At the HSE06@PBE level, trigonal lithium metaniobate (+2.25% shear, axes [1-100] and [0001]) shows a computed smallest direct gap of 5.411 eV. Experimentally, unstrained LiNbO3 (R3c) has a smallest direct gap of 4.12 eV (optical absorption).
At the GGA-PBEsol level, tin(IV) oxide in P2₁/c, no. 14 (lattice fixed to that of ZrO₂) shows a computed smallest direct gap of 0.242 eV. In the lab, unstrained SnO2 (tetragonal, P42/mnm) shows a band gap of 3.6 eV.
At the HSE06@PBE level, rock-salt SrTe in Fm-3m (+1.6% biaxial strain in the (001) plane, other dimensions held) shows a computed smallest direct gap of 3.265 eV. In the lab, unstrained SrTe (Fm-3m) shows a smallest direct gap of 3.6 eV (optical spectroscopy).
At the r2SCAN+rVV10 level, AlBN₂ in Amm2, no. 38 (pressure: 6 GPa) shows a computed smallest direct gap of 3.280 eV.
According to HSE06@PBE, Zn₂Na₂SiSe in P4mm, no. 99 (biaxially strained by +3% in the (001) plane) has a computed smallest direct gap of 0.985 eV.
At the GFN1-xTB (tight binding) level, MoW₃Se₈ in Pmm2, no. 25 shows a computed smallest direct gap of 1.412 eV.
According to r²SCAN, InNa₅Se₂S₂ in P2₁, no. 4 has a computed smallest direct gap of 2.321 eV.
According to GGA-PBEsol, TiGeSi₄N₈ in F-43m, no. 216 has a computed smallest direct gap of 3.113 eV.
According to PBE0, Al₄AsSb₃ in Cm, no. 8 (biaxially strained by +0.75% in the (010) plane) has a computed smallest direct gap of 2.052 eV.
At the GGA-PBEsol level, monoclinic rubidium tantalate (uniaxially strained by +3.6% along [010], zero transverse strain) shows a computed smallest direct gap of 3.470 eV.
At the GFN1-xTB (tight binding) level, GeSi5N8 in I-4 (+4.5% biaxial strain in the (100) plane) shows a computed smallest direct gap of 3.022 eV.
According to GGA-PBEsol, half-Heusler BiCoZr has a computed smallest direct gap of 1.726 eV.